[WC] Cu1 Ti1 in Pm-3m, cubic, keeping the CuZr lattice: Fermi-surface average of vF = 2.813 10⁵ m/s, highest spin magnetic moment among all atomic sites = 0.618 Bohr magnetons
[DFT (r2SCAN)] metallic silver: Fermi-surface average of vF = 14.67 10⁵ m/s, shear modulus (VRH average) = 28.72 GPa, Young's modulus E in the Hill approximation = 78.86 GPa, c11 = 123.5 GPa, c12 = 93.24 GPa, c44 = 44.06 GPa [experiment: shear modulus 30.3 GPa (fcc), Young's modulus 83 GPa (polycrystal, annealed, commercial purity), C11 124 GPa (single crystal, 300 K), C12 93 GPa (cubic, single crystal, 298 K, adiabatic), C44 46.4 GPa (single crystal, 300 K, ultrasonic pulse-echo)]
[LDA (VWN)] Ga3 Li1 in Pm-3m, cubic (remark: doubtful): Fermi-surface average of vF = 12.31 10⁵ m/s
[PBE+D3(BJ)] zinc germanium dinitride in P-6m2, hexagonal: Fermi-surface average of vF = 3.225 10⁵ m/s
[DFT (r2SCAN)] Co1 Ni1 Si1 Sn1 in P4mm, tetragonal, (001)-plane biaxial strain: -1.5%: Fermi-surface average of vF = 3.637 10⁵ m/s, strain-induced change in total energy = 3.218 meV per atom, mean in-plane normal stress in the tension-positive convention = -1.854 GPa
[DFT-PBE] Al2 Co1 Ru1 in P4/mmm, tetragonal (remark: doubtful): Fermi-surface average of vF = 3.664 10⁵ m/s
[PBE+D3(BJ)] elemental antimony in P6_3/mmc, hexagonal: Fermi-surface average of vF = 10.68 10⁵ m/s, ΔE (vs. R-3m phase) = 139.5 meV per atom
[revPBE] MnFeAuAl in F-43m: Fermi-surface average of vF = 4.895 10⁵ m/s, highest spin magnetic moment among all atomic sites = 3.115 Bohr magnetons
[DFT (LDA)] Pt3Ag in Cmmm (remark: doubtful): Fermi-surface average of vF = 4.590 10⁵ m/s
[AM05] L12 ScGa3 (remark: doubtful): Fermi-surface average of vF = 6.128 10⁵ m/s
[DFT (LDA)] NiAs-type CrAs in P63/mmc (remark: doubtful): Fermi-surface average of vF = 3.308 10⁵ m/s
[DFT-PBEsol] Cu1 Ni1 in P-6m2, hexagonal: Fermi-surface average of vF = 3.268 10⁵ m/s
[DFT-PBEsol] beta1-trinickel silicide: Fermi-surface average of vF = 1.620 10⁵ m/s
[vdW-DF2] L12 Ni3Ge in Pm-3m, cubic: Fermi-surface average of vF = 1.502 10⁵ m/s, shear modulus (VRH average) = 67.78 GPa, Young's modulus E in the Hill approximation = 177.8 GPa, c11 = 225.9 GPa, c12 = 122.7 GPa, c44 = 81.32 GPa [experiment: C11 263 GPa (L12), C12 143 GPa (L12), C44 103 GPa (single crystal)]
[DFT-PBEsol] Ni1 Pt2 Re1 in P4/mmm, tetragonal (remark: doubtful): Fermi-surface average of vF = 2.919 10⁵ m/s
[DFT-PBE] Mo1 N2 V1 in P4/mmm, tetragonal: Fermi-surface average of vF = 4.336 10⁵ m/s